Relaxed structures from a DFT study of Ta on La's site in LaAlO3 (R-3c)

They can include metastable forms and reference structures, such as a clean host or a free molecule. Learned potentials proposed many of the starting structures, and made any amorphous part.

A periodic cell (Al16La15O48Ta, charge +1, net moment 1 μB), relaxed in HSE06 with forces of up to 0.14 eV/Å left:
80
Lattice="-5.3688 3.0997 8.7405 -5.3688 -3.0997 -8.7405 0 -6.1993 8.7405" pbc="T T T"
Ta -5.193 -3.854 -5.773
Al -8.015 -1.56 -4.372
Al -2.762 -1.555 -4.375
O -5.248 -4.392 -3.702
O -6.781 -2.216 -3.139
O -4.022 -2.047 -3.084
Al -5.367 -3.059 -2.255
O -6.667 -4.099 -1.27
O -4.018 -3.951 -1.208
La -8.017 -1.552 -1.127
La -2.733 -1.527 -1.131
La -5.353 -6.218 -1.029
O -5.481 -1.679 -0.888
Al -5.367 -9.28 -0.001
Al -8.029 -4.664 -0.016
O -2.538 -2.972 0.932
O -5.164 -7.662 1
O -7.842 -3.019 0.972
O -6.692 -5.444 1.059
La -5.328 -3.136 1.081
O -3.946 -0.7 1.099
O -4.03 -5.231 1.173
O -9.447 -0.834 1.161
O -6.712 -0.559 1.251
O -1.188 -0.555 1.428
Al -7.959 -1.576 2.148
Al -5.363 -6.229 2.212
Al -2.695 -1.54 2.194
O -9.435 -2.479 3.123
O -6.755 -7.03 3.185
O -3.991 -2.491 3.154
O -1.242 -2.299 3.227
O -3.97 -6.794 3.314
La -8.02 -4.709 3.277
O -5.545 -4.668 3.342
La -2.713 -4.693 3.293
O -6.722 -2.246 3.322
La -5.298 0.011 3.301
O -8.543 -0.11 3.354
O -2.804 -0.109 3.452
Al -5.357 -3.095 4.371
O -7.995 -6.075 5.331
La -5.401 -6.221 5.412
O -2.437 -6.117 5.377
O -4.009 -3.904 5.428
O -5.184 -1.492 5.367
O -6.759 0.671 5.398
O -9.403 -3.782 5.508
La -8.041 -1.548 5.471
La -2.681 -1.528 5.482
O -6.711 -3.713 5.573
O -1.334 -3.651 5.614
O -4.069 0.944 5.572
Al -5.377 -0.019 6.544
Al -2.687 -4.653 6.567
Al -8.054 -4.65 6.566
O -4.053 -5.6 7.49
O -6.676 -0.978 7.549
O -9.404 -5.611 7.557
O -6.719 -5.476 7.629
La -5.36 -3.166 7.616
O -1.379 -5.423 7.745
O -4.002 -0.747 7.661
O -8.16 -3.218 7.796
O -2.863 -3.189 7.766
O -5.573 1.475 7.766
Al -5.355 -6.194 8.74
Al -8.049 -1.564 8.719
O -5.222 -4.546 9.683
La -5.39 -0.125 9.717
La -8.052 -4.631 9.854
La -2.659 -4.618 9.879
O -6.715 -2.307 9.875
O -4.009 -2.156 9.969
Al -5.372 -3.13 10.93
O -6.729 -4.134 11.887
O -4.041 -3.921 12.005
O -5.516 -1.678 12.186
Al -5.384 -0.092 13.16
La -5.353 -3.153 14.213

A periodic cell (Al16La15O48Ta, net moment 2 μB), relaxed in HSE06:
80
Lattice="-5.3688 3.0997 8.7405 -5.3688 -3.0997 -8.7405 0 -6.1993 8.7405" pbc="T T T"
Al -5.377 -3.095 -8.713
Ta -5.045 -3.533 -4.866
Al -8.011 -1.573 -4.428
O -6.567 -2.574 -3.595
O -4.034 -2.34 -3.28
O -5.171 -4.735 -3.159
Al -5.378 -3.079 -2.112
O -6.77 -3.856 -1.17
O -5.586 -1.46 -1.227
La -5.367 -6.226 -1.059
La -8.098 -1.541 -1.085
La -2.674 -1.523 -1.074
O -4.059 -3.682 -0.924
Al -2.68 -4.644 0.012
O -6.672 -5.542 0.919
O -9.378 -0.971 0.896
O -4.071 -0.993 0.963
O -1.421 -0.791 0.951
O -5.233 -7.776 1.126
O -4.001 -5.415 1.111
La -5.365 -3.103 1.125
O -6.734 -0.69 1.149
O -7.88 -3.16 1.203
O -2.495 -3.188 1.265
Al -5.377 -6.231 2.185
Al -8.07 -1.54 2.16
Al -2.641 -1.492 2.183
O -5.515 -4.529 3.143
O -2.933 0.13 3.09
O -6.814 -6.834 3.219
La -5.335 0.029 3.238
O -8.442 0.059 3.185
La -8.043 -4.677 3.259
La -2.729 -4.672 3.268
O -9.422 -2.313 3.267
O -3.962 -2.326 3.312
O -4.029 -6.73 3.414
O -6.705 -2.115 3.393
O -1.211 -1.942 3.418
Al -2.704 -7.736 4.348
Al -5.359 -3.099 4.373
O -9.404 -4.088 5.315
O -4.043 -4.064 5.345
O -6.688 0.598 5.281
La -5.381 -6.223 5.422
O -1.371 -3.826 5.437
O -6.723 -3.876 5.455
La -7.952 -1.582 5.497
La -2.706 -1.559 5.457
O -3.938 0.721 5.492
O -7.864 -6.334 5.594
O -2.507 -6.29 5.553
O -5.233 -1.65 5.598
Al -2.694 -4.655 6.541
Al -8.048 -4.667 6.551
Al -5.361 -0.009 6.55
O -8.229 -3.012 7.52
O -2.855 -3.024 7.534
O -5.509 1.63 7.486
O -4.024 -5.47 7.616
O -9.402 -5.434 7.616
O -6.754 -0.75 7.621
O -1.33 -5.241 7.715
La -5.349 -3.13 7.677
O -6.718 -5.233 7.781
O -4.071 -0.625 7.802
Al -5.377 -6.188 8.738
Al -2.693 -1.542 8.737
O -6.688 -2.502 9.671
La -8.121 -4.66 9.828
La -2.613 -4.658 9.835
La -5.384 0.042 9.835
O -5.147 -4.714 9.92
O -3.989 -2.307 9.886
Al -5.375 -3.106 10.91
O -6.765 -3.946 11.928
O -5.588 -1.456 11.883
O -4.095 -3.699 12.195
Al -5.376 -0.08 13.111
La -5.365 -3.134 14.216

A periodic cell (Al16La15O48Ta, charge -1, net moment 1 μB), relaxed in HSE06:
80
Lattice="-5.3688 3.0997 8.7405 -5.3688 -3.0997 -8.7405 0 -6.1993 8.7405" pbc="T T T"
Ta -5.179 -3.914 -5.8
Al -8.021 -1.564 -4.38
Al -2.756 -1.576 -4.391
O -5.221 -4.483 -3.582
O -6.788 -2.265 -3.166
O -3.999 -2.08 -3.079
Al -5.368 -3.084 -2.266
O -6.683 -4.091 -1.255
O -4.028 -3.926 -1.164
La -8.034 -1.551 -1.112
La -2.717 -1.531 -1.116
La -5.352 -6.201 -1.049
O -5.509 -1.663 -0.928
Al -5.374 -9.277 0.003
Al -8.039 -4.653 -0.008
O -5.185 -7.626 0.943
O -2.565 -2.984 0.936
O -7.812 -3.018 0.983
O -6.689 -5.44 1.051
La -5.327 -3.128 1.07
O -9.375 -0.812 1.065
O -3.959 -0.727 1.056
O -4.024 -5.23 1.193
O -6.678 -0.573 1.253
O -1.241 -0.582 1.347
Al -5.368 -6.231 2.205
Al -7.961 -1.567 2.167
Al -2.695 -1.534 2.19
O -4.031 -2.485 3.127
O -6.774 -7.03 3.165
O -9.345 -2.545 3.188
O -3.978 -6.803 3.315
La -8.032 -4.69 3.277
La -2.692 -4.669 3.277
O -1.354 -2.343 3.3
O -6.692 -2.25 3.328
La -5.335 0.011 3.305
O -5.553 -4.683 3.355
O -8.416 -0.111 3.355
O -2.904 -0.08 3.405
Al -5.35 -3.095 4.372
La -5.39 -6.249 5.397
O -7.94 -6.094 5.352
O -2.447 -6.13 5.373
O -3.995 -3.908 5.407
O -5.156 -1.492 5.379
La -2.64 -1.51 5.442
O -6.737 0.677 5.388
O -9.396 -3.843 5.506
La -8.059 -1.549 5.454
O -6.697 -3.703 5.596
O -1.32 -3.682 5.641
O -4.058 0.952 5.578
Al -8.05 -4.65 6.573
Al -2.694 -4.652 6.563
Al -5.372 -0.013 6.554
O -9.422 -5.599 7.527
O -4.073 -5.599 7.467
O -6.708 -0.965 7.516
La -5.363 -3.109 7.65
O -6.735 -5.449 7.667
O -1.399 -5.414 7.739
O -4.002 -0.724 7.671
O -5.587 1.5 7.719
O -8.182 -3.206 7.794
O -2.886 -3.182 7.764
Al -5.357 -6.188 8.733
Al -8.042 -1.554 8.73
O -5.191 -4.546 9.695
La -5.366 -0.003 9.819
La -8.088 -4.659 9.866
La -2.644 -4.635 9.887
O -6.715 -2.32 9.861
O -3.993 -2.154 9.988
Al -5.371 -3.111 10.93
O -6.732 -4.111 11.875
O -4.055 -3.883 12.04
O -5.532 -1.674 12.195
Al -5.376 -0.075 13.169
La -5.362 -3.146 14.216

A periodic cell (Al16La15O48Ta, charge -2), relaxed in HSE06 with forces of up to 0.12 eV/Å left:
80
Lattice="-5.3688 3.0997 8.7405 -5.3688 -3.0997 -8.7405 0 -6.1993 8.7405" pbc="T T T"
Ta -5.156 -3.921 -5.777
Al -8.023 -1.561 -4.382
Al -2.756 -1.576 -4.386
O -5.205 -4.505 -3.542
O -6.794 -2.267 -3.161
O -4.003 -2.077 -3.077
Al -5.368 -3.08 -2.261
O -6.682 -4.086 -1.25
La -5.353 -6.194 -1.067
O -4.028 -3.909 -1.149
La -8.041 -1.544 -1.104
La -2.711 -1.538 -1.114
O -5.519 -1.653 -0.933
Al -5.377 -9.278 0.009
Al -8.039 -4.65 -0.012
O -5.221 -7.599 0.908
O -2.565 -2.996 0.941
O -7.819 -3.016 0.976
O -9.337 -0.796 1.026
O -3.949 -0.735 1.03
O -6.692 -5.419 1.065
La -5.334 -3.119 1.07
O -4.026 -5.233 1.196
O -6.671 -0.582 1.264
O -1.238 -0.6 1.337
Al -5.373 -6.228 2.204
Al -7.978 -1.575 2.173
Al -2.691 -1.53 2.187
O -4.051 -2.472 3.11
O -6.774 -7.032 3.166
O -9.317 -2.582 3.199
O -3.992 -6.816 3.32
La -8.034 -4.689 3.27
La -2.684 -4.661 3.268
O -1.39 -2.376 3.31
O -6.697 -2.273 3.327
La -5.354 0.003 3.301
O -5.546 -4.687 3.364
O -8.387 -0.125 3.38
O -2.944 -0.061 3.378
Al -5.345 -3.091 4.372
La -5.382 -6.241 5.396
O -7.926 -6.097 5.362
O -2.457 -6.126 5.368
O -3.985 -3.896 5.404
O -5.163 -1.485 5.37
La -2.601 -1.492 5.399
O -6.734 0.691 5.4
O -9.385 -3.854 5.496
La -8.046 -1.558 5.462
O -6.683 -3.707 5.608
O -1.306 -3.692 5.64
O -4.056 0.957 5.578
Al -8.052 -4.649 6.576
Al -2.693 -4.648 6.56
Al -5.366 -0.014 6.554
O -9.442 -5.583 7.514
O -4.084 -5.591 7.459
O -6.71 -0.967 7.511
O -6.748 -5.443 7.686
O -1.414 -5.435 7.733
La -5.353 -3.099 7.666
O -4.002 -0.733 7.664
O -5.579 1.498 7.717
O -8.196 -3.196 7.785
O -2.872 -3.189 7.774
Al -5.361 -6.185 8.736
Al -8.041 -1.556 8.733
O -5.173 -4.554 9.704
La -5.359 0.012 9.835
La -8.129 -4.68 9.893
La -2.633 -4.643 9.89
O -6.712 -2.33 9.852
O -3.994 -2.16 9.981
Al -5.372 -3.115 10.929
O -6.736 -4.111 11.879
O -4.059 -3.866 12.052
O -5.533 -1.676 12.189
Al -5.362 -0.066 13.152
La -5.368 -3.134 14.214

A periodic cell (Al16La15O48Ta, charge -2), relaxed in HSE06 with forces of up to 0.11 eV/Å left:
80
Lattice="-5.3688 3.0997 8.7405 -5.3688 -3.0997 -8.7405 0 -6.1993 8.7405" pbc="T T T"
Ta -5.183 -3.913 -5.802
Al -8.016 -1.565 -4.378
Al -2.762 -1.578 -4.392
O -5.213 -4.492 -3.569
O -6.789 -2.269 -3.168
O -4.004 -2.075 -3.078
Al -5.371 -3.081 -2.27
O -6.689 -4.087 -1.257
O -4.03 -3.908 -1.152
La -5.358 -6.191 -1.054
La -8.028 -1.541 -1.119
La -2.711 -1.541 -1.115
O -5.518 -1.653 -0.935
Al -5.368 -9.277 0.001
Al -8.039 -4.653 -0.008
O -5.196 -7.62 0.933
O -7.832 -3.005 0.962
O -2.56 -2.995 0.95
O -6.69 -5.422 1.067
La -5.33 -3.127 1.065
O -9.374 -0.797 1.073
O -3.963 -0.742 1.058
O -4.022 -5.236 1.191
O -6.679 -0.57 1.251
O -1.242 -0.583 1.345
Al -5.367 -6.235 2.205
Al -7.963 -1.565 2.162
Al -2.696 -1.536 2.195
O -4.03 -2.487 3.135
O -6.774 -7.028 3.166
O -9.351 -2.547 3.181
O -3.982 -6.83 3.302
La -8.026 -4.689 3.282
La -2.697 -4.673 3.276
O -6.695 -2.276 3.306
O -1.353 -2.329 3.307
La -5.34 0.018 3.301
O -5.53 -4.693 3.369
O -8.399 -0.122 3.368
O -2.904 -0.081 3.406
Al -5.355 -3.094 4.371
La -5.379 -6.233 5.409
O -7.929 -6.099 5.361
O -2.471 -6.118 5.361
O -4.002 -3.884 5.432
O -5.182 -1.48 5.361
La -2.653 -1.519 5.444
O -6.738 0.703 5.405
O -9.399 -3.859 5.494
La -8.058 -1.55 5.458
O -6.706 -3.699 5.588
O -1.323 -3.686 5.639
O -4.053 0.948 5.583
Al -2.692 -4.652 6.566
Al -8.052 -4.649 6.569
Al -5.372 -0.013 6.555
O -9.417 -5.596 7.527
O -4.061 -5.6 7.481
O -6.711 -0.961 7.516
La -5.36 -3.116 7.648
O -6.731 -5.433 7.673
O -1.388 -5.433 7.719
O -4.005 -0.751 7.656
O -5.561 1.49 7.732
O -8.193 -3.195 7.779
O -2.86 -3.194 7.781
Al -5.355 -6.188 8.735
Al -8.042 -1.552 8.73
O -5.18 -4.555 9.708
O -6.711 -2.336 9.847
La -5.365 -0.011 9.817
La -8.083 -4.643 9.865
La -2.644 -4.641 9.882
O -3.991 -2.156 9.989
Al -5.368 -3.112 10.931
O -6.729 -4.107 11.879
O -4.05 -3.875 12.045
O -5.54 -1.67 12.186
Al -5.377 -0.074 13.168
La -5.373 -3.15 14.211

A periodic cell (Al16La15O48Ta, charge -2, net moment 2 μB), relaxed in HSE06 with forces of up to 0.12 eV/Å left:
80
Lattice="-5.3688 3.0997 8.7405 -5.3688 -3.0997 -8.7405 0 -6.1993 8.7405" pbc="T T T"
Ta -5.189 -3.919 -5.804
Al -8.019 -1.559 -4.379
Al -2.765 -1.569 -4.393
O -5.222 -4.483 -3.575
O -6.788 -2.255 -3.166
O -4.007 -2.069 -3.08
Al -5.374 -3.075 -2.269
O -6.691 -4.082 -1.259
O -4.035 -3.913 -1.159
La -5.362 -6.193 -1.056
La -8.036 -1.538 -1.116
La -2.713 -1.536 -1.115
O -5.516 -1.651 -0.931
Al -5.372 -9.272 0.003
Al -8.042 -4.648 -0.008
O -5.201 -7.614 0.932
O -2.567 -2.984 0.945
O -7.839 -2.999 0.96
O -6.69 -5.409 1.068
La -5.332 -3.114 1.072
O -9.381 -0.788 1.08
O -3.97 -0.727 1.066
O -4.028 -5.228 1.189
O -6.69 -0.561 1.245
O -1.249 -0.579 1.342
Al -5.37 -6.229 2.205
Al -7.968 -1.559 2.162
Al -2.7 -1.53 2.194
O -4.028 -2.484 3.139
O -6.776 -7.02 3.167
O -9.349 -2.542 3.184
O -3.981 -6.825 3.294
La -8.031 -4.688 3.28
La -2.704 -4.666 3.277
O -6.695 -2.273 3.299
O -1.359 -2.332 3.303
La -5.344 0.02 3.296
O -5.531 -4.689 3.372
O -8.399 -0.116 3.37
O -2.9 -0.078 3.41
Al -5.358 -3.087 4.37
La -5.383 -6.231 5.406
O -7.941 -6.09 5.356
O -2.48 -6.108 5.356
O -4.011 -3.874 5.441
O -5.192 -1.471 5.359
La -2.663 -1.512 5.443
O -6.74 0.719 5.409
O -9.405 -3.843 5.504
La -8.058 -1.539 5.457
O -6.713 -3.692 5.583
O -1.332 -3.676 5.635
O -4.056 0.953 5.582
Al -8.056 -4.644 6.569
Al -2.695 -4.646 6.566
Al -5.376 -0.007 6.555
O -9.414 -5.594 7.534
O -4.062 -5.595 7.483
O -6.713 -0.953 7.519
La -5.364 -3.106 7.646
O -6.728 -5.435 7.659
O -1.388 -5.432 7.713
O -4.01 -0.752 7.654
O -5.559 1.492 7.736
O -8.187 -3.194 7.786
O -2.86 -3.191 7.785
Al -5.36 -6.183 8.735
Al -8.047 -1.546 8.729
O -5.192 -4.543 9.699
La -5.366 -0.005 9.817
La -8.085 -4.637 9.863
La -2.647 -4.633 9.885
O -6.716 -2.317 9.855
O -3.997 -2.149 9.987
Al -5.372 -3.106 10.93
O -6.731 -4.099 11.878
O -4.056 -3.879 12.039
O -5.539 -1.666 12.189
Al -5.381 -0.07 13.168
La -5.377 -3.14 14.217

A periodic cell (Al16La15O48Ta, charge +2), relaxed in DD-RSH-CAM with forces of up to 0.13 eV/Å left:
80
Lattice="-5.3688 3.0997 8.7405 -5.3688 -3.0997 -8.7405 0 -6.1993 8.7405" pbc="T T T"
Ta -5.365 -3.098 -4.865
O -5.058 -4.506 -3.37
O -6.746 -2.659 -3.366
O -4.296 -2.125 -3.369
Al -5.367 -3.101 -2.032
La -5.346 -6.252 -1.073
O -6.58 -4.099 -1.075
O -3.9 -3.651 -1.073
O -5.623 -1.561 -1.066
La -8.106 -1.539 -1.072
La -2.645 -1.504 -1.071
Al -8.043 -4.675 0.016
Al -2.67 -4.633 0.017
Al -5.392 0 0.018
O -5.13 -7.69 0.936
O -9.464 -1.01 0.94
O -1.509 -0.593 0.941
O -4.121 -5.216 1.072
O -7.827 -3.118 1.067
La -5.371 -3.105 1.133
O -4.156 -0.963 1.073
O -6.825 -5.663 1.209
O -2.42 -3.077 1.205
O -6.852 -0.562 1.212
Al -5.286 -6.261 2.151
Al -8.146 -1.592 2.151
Al -2.671 -1.451 2.151
O -3.843 -6.739 3.215
La -2.698 -4.658 3.246
O -9.283 -2.609 3.214
O -2.981 0.03 3.225
O -6.302 -7.619 3.322
O -5.56 -4.709 3.315
La -8.047 -4.637 3.251
O -3.884 -2.469 3.309
O -6.662 -2.137 3.309
O -0.986 -1.642 3.325
O -8.82 -0.044 3.322
La -5.359 -0.004 3.252
Al -10.665 -3.105 4.349
Al -2.719 -7.687 4.35
Al -5.368 -3.103 4.386
Al -2.719 1.486 4.351
O -7.786 -6.261 5.377
O -1.419 -3.604 5.378
O -6.903 0.573 5.381
O -2.525 -6.193 5.451
La -5.368 -6.1 5.511
O -9.474 -4.013 5.458
O -4.094 -3.988 5.478
O -6.77 -3.763 5.48
La -7.964 -1.613 5.512
La -2.781 -1.603 5.51
O -5.239 -1.55 5.47
O -4.103 0.911 5.462
Al -8.044 -4.667 6.546
Al -2.678 -4.637 6.546
Al -5.386 -0.006 6.545
O -9.304 -5.611 7.553
O -3.95 -5.583 7.637
O -1.23 -5.253 7.554
O -8.225 -3.098 7.642
O -3.934 -0.635 7.64
O -5.573 1.55 7.562
O -6.637 -5.292 7.657
La -5.365 -3.1 7.696
O -2.837 -3.112 7.661
O -6.631 -0.914 7.653
La -2.69 -4.676 9.801
La -8.071 -4.647 9.799
O -5.175 -4.643 9.815
O -6.802 -2.496 9.819
O -4.123 -2.161 9.823
La -5.35 0.002 9.798
Al -5.369 -3.102 10.903
O -6.629 -4.108 11.992
O -3.871 -3.693 11.993
O -5.61 -1.516 11.998
La -5.368 -3.107 14.207
Al -5.368 -3.101 17.467

A periodic cell (Al16La15O48Ta, charge +1, net moment 1 μB), relaxed in DD-RSH-CAM:
80
Lattice="-5.3688 3.0997 8.7405 -5.3688 -3.0997 -8.7405 0 -6.1993 8.7405" pbc="T T T"
Ta -5.184 -3.871 -5.776
Al -8.015 -1.56 -4.373
Al -2.766 -1.555 -4.374
O -5.242 -4.397 -3.702
O -6.779 -2.21 -3.14
O -4.018 -2.053 -3.083
Al -5.366 -3.056 -2.26
O -6.67 -4.086 -1.27
O -4.018 -3.947 -1.205
La -8.018 -1.551 -1.13
La -2.734 -1.524 -1.132
La -5.352 -6.214 -1.029
O -5.476 -1.671 -0.895
Al -5.366 -9.279 0.002
Al -8.029 -4.664 -0.017
O -2.54 -2.972 0.935
O -5.179 -7.653 0.994
O -7.85 -3.017 0.97
O -6.688 -5.431 1.059
La -5.327 -3.139 1.078
O -3.942 -0.703 1.097
O -4.023 -5.236 1.17
O -9.447 -0.829 1.17
O -6.71 -0.569 1.247
O -1.179 -0.562 1.435
Al -7.954 -1.579 2.144
Al -5.364 -6.228 2.212
Al -2.693 -1.538 2.196
O -9.44 -2.473 3.121
O -6.769 -7.005 3.185
O -3.991 -2.482 3.155
O -1.238 -2.294 3.231
O -3.975 -6.799 3.314
La -8.016 -4.711 3.279
O -5.53 -4.666 3.342
La -2.715 -4.693 3.292
O -6.723 -2.255 3.315
La -5.301 0.015 3.302
O -8.535 -0.119 3.359
O -2.812 -0.101 3.446
Al -5.357 -3.095 4.37
O -8 -6.08 5.341
La -5.401 -6.223 5.412
O -2.453 -6.115 5.379
O -4.008 -3.895 5.433
O -5.196 -1.492 5.366
O -6.759 0.679 5.403
O -9.403 -3.787 5.503
La -8.041 -1.55 5.472
La -2.679 -1.528 5.479
O -6.709 -3.721 5.569
O -1.329 -3.66 5.611
O -4.068 0.935 5.574
Al -5.378 -0.022 6.543
Al -8.055 -4.651 6.566
Al -2.688 -4.652 6.569
O -4.057 -5.59 7.494
O -9.407 -5.605 7.563
O -6.72 -5.473 7.632
La -5.352 -3.167 7.618
O -6.68 -0.971 7.55
O -1.38 -5.432 7.745
O -4.005 -0.756 7.658
O -8.154 -3.215 7.79
O -2.846 -3.189 7.766
O -5.565 1.473 7.769
Al -5.354 -6.192 8.739
Al -8.048 -1.565 8.718
O -5.228 -4.553 9.691
La -5.391 -0.134 9.71
La -8.058 -4.634 9.856
La -2.659 -4.62 9.879
O -6.711 -2.309 9.869
O -4.002 -2.166 9.97
Al -5.373 -3.132 10.93
O -6.737 -4.125 11.891
O -4.049 -3.92 12.012
O -5.513 -1.676 12.182
Al -5.385 -0.098 13.16
La -5.357 -3.158 14.215

A periodic cell (Al16La15O48Ta, net moment 2 μB), relaxed in DD-RSH-CAM:
80
Lattice="-5.3688 3.0997 8.7405 -5.3688 -3.0997 -8.7405 0 -6.1993 8.7405" pbc="T T T"
Al -5.378 -3.095 -8.712
Ta -5.045 -3.531 -4.867
Al -8.011 -1.573 -4.429
O -6.566 -2.568 -3.594
O -4.032 -2.347 -3.281
O -5.175 -4.731 -3.166
Al -5.377 -3.079 -2.112
O -6.771 -3.85 -1.169
O -5.574 -1.461 -1.227
La -5.364 -6.228 -1.057
La -8.095 -1.546 -1.087
La -2.673 -1.523 -1.076
O -4.063 -3.692 -0.926
Al -2.679 -4.645 0.012
O -6.668 -5.533 0.922
O -9.374 -0.962 0.896
O -4.066 -0.983 0.962
O -1.417 -0.798 0.952
O -5.243 -7.775 1.124
O -3.997 -5.423 1.109
La -5.366 -3.101 1.125
O -6.731 -0.7 1.147
O -7.891 -3.16 1.202
O -2.505 -3.188 1.264
Al -5.377 -6.232 2.185
Al -8.071 -1.541 2.16
Al -2.641 -1.491 2.183
O -5.505 -4.53 3.145
O -2.928 0.13 3.09
O -6.816 -6.83 3.22
La -5.331 0.027 3.24
O -8.436 0.055 3.192
La -8.043 -4.677 3.257
La -2.729 -4.679 3.266
O -9.425 -2.308 3.269
O -3.966 -2.319 3.312
O -4.033 -6.734 3.413
O -6.71 -2.125 3.392
O -1.213 -1.948 3.416
Al -2.706 -7.735 4.348
Al -5.359 -3.099 4.373
O -9.399 -4.079 5.317
O -4.037 -4.053 5.346
O -6.686 0.607 5.284
La -5.382 -6.223 5.421
O -1.366 -3.833 5.436
O -6.719 -3.884 5.454
La -7.947 -1.582 5.5
La -2.709 -1.555 5.457
O -3.938 0.716 5.49
O -7.874 -6.334 5.592
O -2.518 -6.289 5.554
O -5.243 -1.65 5.598
Al -2.693 -4.654 6.541
Al -8.048 -4.668 6.551
Al -5.361 -0.009 6.551
O -8.217 -3.013 7.521
O -2.842 -3.023 7.533
O -5.498 1.629 7.487
O -4.029 -5.458 7.619
O -9.404 -5.427 7.618
O -6.758 -0.741 7.623
O -1.335 -5.25 7.715
La -5.348 -3.131 7.678
O -6.723 -5.244 7.78
O -4.074 -0.635 7.8
Al -5.378 -6.189 8.737
Al -2.692 -1.542 8.737
O -6.683 -2.492 9.673
La -8.126 -4.659 9.834
La -2.614 -4.656 9.836
La -5.385 0.044 9.833
O -5.163 -4.715 9.92
O -3.985 -2.318 9.883
Al -5.375 -3.106 10.909
O -6.768 -3.937 11.932
O -5.576 -1.456 11.883
O -4.098 -3.706 12.191
Al -5.374 -0.08 13.111
La -5.368 -3.131 14.216

A periodic cell (Al16La15O48Ta, charge -1, net moment 1 μB), relaxed in DD-RSH-CAM:
80
Lattice="-5.3688 3.0997 8.7405 -5.3688 -3.0997 -8.7405 0 -6.1993 8.7405" pbc="T T T"
Ta -5.181 -3.921 -5.803
Al -8.022 -1.563 -4.379
Al -2.759 -1.576 -4.391
O -5.225 -4.491 -3.574
O -6.785 -2.26 -3.168
O -3.996 -2.088 -3.081
Al -5.367 -3.084 -2.268
O -6.687 -4.081 -1.255
O -4.03 -3.928 -1.161
La -8.033 -1.549 -1.113
La -2.715 -1.529 -1.116
La -5.352 -6.197 -1.05
O -5.5 -1.659 -0.932
Al -5.376 -9.277 0.003
Al -8.038 -4.654 -0.008
O -5.195 -7.625 0.946
O -2.571 -2.987 0.939
O -7.82 -3.017 0.982
O -6.685 -5.431 1.051
La -5.326 -3.13 1.07
O -9.376 -0.809 1.069
O -3.959 -0.725 1.057
O -4.02 -5.238 1.19
O -6.677 -0.582 1.249
O -1.242 -0.589 1.34
Al -5.368 -6.229 2.205
Al -7.958 -1.568 2.167
Al -2.695 -1.533 2.19
O -4.032 -2.476 3.13
O -6.783 -7.012 3.167
O -9.347 -2.541 3.188
O -3.981 -6.808 3.314
La -8.03 -4.689 3.279
La -2.692 -4.669 3.277
O -6.693 -2.257 3.323
O -1.354 -2.343 3.299
La -5.335 0.013 3.305
O -5.541 -4.681 3.355
O -8.4 -0.113 3.353
O -2.898 -0.075 3.402
Al -5.35 -3.094 4.372
La -5.39 -6.25 5.399
O -7.948 -6.095 5.358
O -2.46 -6.129 5.376
O -3.993 -3.898 5.41
O -5.168 -1.492 5.378
La -2.639 -1.512 5.44
O -6.733 0.685 5.39
O -9.395 -3.842 5.507
La -8.062 -1.548 5.452
O -6.695 -3.709 5.593
O -1.317 -3.691 5.637
O -4.055 0.944 5.578
Al -8.051 -4.651 6.573
Al -2.694 -4.651 6.563
Al -5.372 -0.014 6.554
O -9.426 -5.592 7.533
O -4.074 -5.589 7.472
O -6.711 -0.958 7.517
La -5.36 -3.11 7.65
O -6.737 -5.451 7.668
O -1.399 -5.42 7.735
O -4.004 -0.733 7.669
O -5.577 1.499 7.719
O -8.174 -3.204 7.791
O -2.873 -3.181 7.763
Al -5.357 -6.187 8.733
Al -8.042 -1.555 8.73
O -5.2 -4.549 9.699
La -5.363 -0.012 9.815
La -8.089 -4.662 9.865
La -2.643 -4.638 9.886
O -6.712 -2.318 9.861
O -3.99 -2.163 9.986
Al -5.371 -3.113 10.93
O -6.738 -4.102 11.877
O -4.06 -3.886 12.041
O -5.526 -1.672 12.194
Al -5.375 -0.077 13.171
La -5.364 -3.149 14.217

A periodic cell (Al16La15O48Ta, charge -2), relaxed in DD-RSH-CAM:
80
Lattice="-5.3688 3.0997 8.7405 -5.3688 -3.0997 -8.7405 0 -6.1993 8.7405" pbc="T T T"
Ta -5.153 -3.927 -5.778
Al -8.024 -1.559 -4.381
Al -2.759 -1.575 -4.385
O -5.209 -4.513 -3.53
O -6.792 -2.265 -3.163
O -4 -2.084 -3.079
Al -5.367 -3.079 -2.263
O -6.686 -4.076 -1.25
La -5.351 -6.189 -1.067
O -4.028 -3.908 -1.145
La -8.037 -1.539 -1.108
La -2.708 -1.534 -1.113
O -5.511 -1.649 -0.936
Al -5.378 -9.278 0.009
Al -8.037 -4.651 -0.013
O -5.231 -7.598 0.911
O -2.572 -2.998 0.944
O -7.827 -3.016 0.976
O -9.338 -0.798 1.025
O -3.951 -0.737 1.032
O -6.69 -5.414 1.065
La -5.334 -3.125 1.069
O -4.02 -5.241 1.194
O -6.67 -0.591 1.26
O -1.242 -0.608 1.327
Al -5.373 -6.226 2.204
Al -7.977 -1.577 2.172
Al -2.691 -1.528 2.187
O -4.053 -2.462 3.113
O -6.783 -7.015 3.167
O -9.316 -2.584 3.2
O -3.994 -6.817 3.319
La -8.03 -4.687 3.272
La -2.682 -4.657 3.268
O -1.391 -2.374 3.31
O -6.695 -2.277 3.322
La -5.352 0.008 3.302
O -5.536 -4.685 3.364
O -8.372 -0.125 3.378
O -2.941 -0.056 3.375
Al -5.345 -3.091 4.372
La -5.384 -6.243 5.397
O -7.935 -6.098 5.367
O -2.469 -6.125 5.371
O -3.985 -3.89 5.407
O -5.176 -1.485 5.369
La -2.602 -1.496 5.395
O -6.732 0.697 5.401
O -9.386 -3.855 5.497
La -8.049 -1.559 5.46
O -6.682 -3.713 5.606
O -1.303 -3.699 5.637
O -4.053 0.95 5.578
Al -8.053 -4.649 6.577
Al -2.693 -4.647 6.56
Al -5.365 -0.014 6.553
O -9.444 -5.576 7.52
O -4.086 -5.581 7.464
O -6.714 -0.958 7.513
O -6.749 -5.443 7.686
O -1.412 -5.437 7.729
La -5.347 -3.094 7.665
O -4.003 -0.737 7.663
O -5.569 1.497 7.716
O -8.187 -3.194 7.782
O -2.858 -3.189 7.773
Al -5.362 -6.185 8.736
Al -8.041 -1.557 8.734
O -5.183 -4.556 9.707
La -5.36 0 9.833
La -8.132 -4.685 9.893
La -2.635 -4.65 9.889
O -6.71 -2.33 9.852
O -3.989 -2.169 9.98
Al -5.372 -3.116 10.929
O -6.743 -4.102 11.881
O -4.063 -3.866 12.054
O -5.527 -1.674 12.187
Al -5.361 -0.067 13.154
La -5.372 -3.138 14.215
